As measured, Ba2 Bi1 O6 Ta1 (R-3) has a band gap of 3.2 eV (film, 40 nm, optical absorption).
Q: What does DFT-HSE06 give for Ba2 Bi1 O6 Ta1 [No. 12]?
A: The theoretical smallest valence-to-conduction band separation at the same k-point is 3.59 eV, the crystallographic density Dx is 8.05 g/cm³ and the energy above the convex hull of competing phases is 24 meV atom⁻¹.

Task: estimate the DFT-HSE06 result for Co1 H8 K1 [No. 119].
Answer: theoretical smallest valence-to-conduction band separation at the same k-point 5.95 eV

Task: estimate the DFT-HSE06 result for Ag5 F4 Na1 [No. 107].
Answer: theoretical smallest valence-to-conduction band separation at the same k-point 3.38 eV, crystallographic density Dx 5.50 g/cm³ and energy above the convex hull of competing phases 140 meV atom⁻¹

When NaMnO2 (β, Pmmn) is measured, the density is 4.2 g/cm³.
Task: estimate the r2SCANh result for alpha-NaMnO2 [C2/m].
Answer: theoretical smallest valence-to-conduction band separation at the same k-point 3.17 eV and crystallographic density Dx 4.29 g/cm³

Task: estimate the DFT-HSE06 result for Cs7 I3 Sn4 [No. 215].
Answer: theoretical smallest valence-to-conduction band separation at the same k-point 1.68 eV

Task: estimate the DFT-HSE06 result for Zn3(SO4)2(TeO3) [P1].
Answer: theoretical smallest valence-to-conduction band separation at the same k-point 5.81 eV

When LiTaO3 (R3c) is measured, the smallest direct gap is 4.9 eV (298 K).
Q: What does DFT-HSE06 give for LiTaO3 [R-3c]?
A: The theoretical smallest valence-to-conduction band separation at the same k-point is 4.87 eV.

Q: What does DFT-HSE06 give for Ca3 O6 Te1 [No. 14]?
A: The theoretical smallest valence-to-conduction band separation at the same k-point is 5.74 eV.

Q: What does r2SCAN+rVV10 give for Co3 Na1 O6 [No. 8]?
A: The theoretical smallest valence-to-conduction band separation at the same k-point is 0.56 eV.

As measured, LaOCl (P4/nmm) has a density of 5.41 g/cm³.
Task: estimate the r2SCANh result for matlockite-type LaOCl.
Answer: theoretical smallest valence-to-conduction band separation at the same k-point 5.48 eV, crystallographic density Dx 5.38 g/cm³ and energy above the convex hull of competing phases -211 meV atom⁻¹

In experiments on Ga2 Ge1 N4 Zn1 (alloy, P63mc), the band gap is 3.02 eV.
Task: estimate the r2SCANh result for Ga2 Ge1 N4 Zn1 [No. 121].
Answer: theoretical smallest valence-to-conduction band separation at the same k-point 2.89 eV, crystallographic density Dx 6.15 g/cm³ and energy above the convex hull of competing phases 8 meV atom⁻¹

Task: estimate the DFT-HSE06 result for Au1 K3 Se2 [No. 167].
Answer: theoretical smallest valence-to-conduction band separation at the same k-point 3.15 eV, crystallographic density Dx 3.67 g/cm³ and energy above the convex hull of competing phases -59 meV atom⁻¹

Task: estimate the DFT-HSE06 result for Mo2 O11 Pa2 [No. 166].
Answer: theoretical smallest valence-to-conduction band separation at the same k-point 4.60 eV

Q: What does DFT-PBE give for Br9 Lu2 Rb3 [No. 164]?
A: The theoretical smallest valence-to-conduction band separation at the same k-point is 4.02 eV.

Measurements on HgSe (F-43m) find a band gap of 0.0 eV (zero-gap material).
Task: estimate the DFT-HSE06 result for cinnabar-type HgSe [P3121].
Answer: theoretical smallest valence-to-conduction band separation at the same k-point 1.49 eV

Task: estimate the DFT-HSE06 result for I1 Ir1 Te1 [No. 147].
Answer: theoretical smallest valence-to-conduction band separation at the same k-point 1.22 eV

Q: What does DFT-HSE06 give for ordered Cs0.5Li0.5Cl [No. 129]?
A: The theoretical smallest valence-to-conduction band separation at the same k-point is 6.86 eV.

Q: What does DFT-HSE06 give for Ca4 In2 Te5 [No. 166]?
A: The theoretical smallest valence-to-conduction band separation at the same k-point is 1.27 eV.

Q: What does DFT-HSE06 give for CaLu2HfO6 [P-1]?
A: The theoretical smallest valence-to-conduction band separation at the same k-point is 6.47 eV.

Q: What does DFT-r2SCAN give for perovskite CuSeO3 [Pnma]?
A: The theoretical smallest valence-to-conduction band separation at the same k-point is 1.35 eV.

Task: estimate the DFT-HSE06 result for Br5 In4 Na1 [No. 63].
Answer: theoretical smallest valence-to-conduction band separation at the same k-point 1.47 eV

Q: What does DFT-HSE06 give for ordered Sr0.5Ca0.5I2 [No. 10]?
A: The theoretical smallest valence-to-conduction band separation at the same k-point is 4.55 eV.

Q: What does HSEsol give for As1 Rb1 [No. 152]?
A: The theoretical smallest valence-to-conduction band separation at the same k-point is 1.80 eV, the crystallographic density Dx is 3.75 g/cm³ and the energy above the convex hull of competing phases is 61 meV atom⁻¹.

Task: estimate the r2SCAN+U+rVV10 result for MoO3·H2O [No. 8].
Answer: theoretical smallest valence-to-conduction band separation at the same k-point 3.27 eV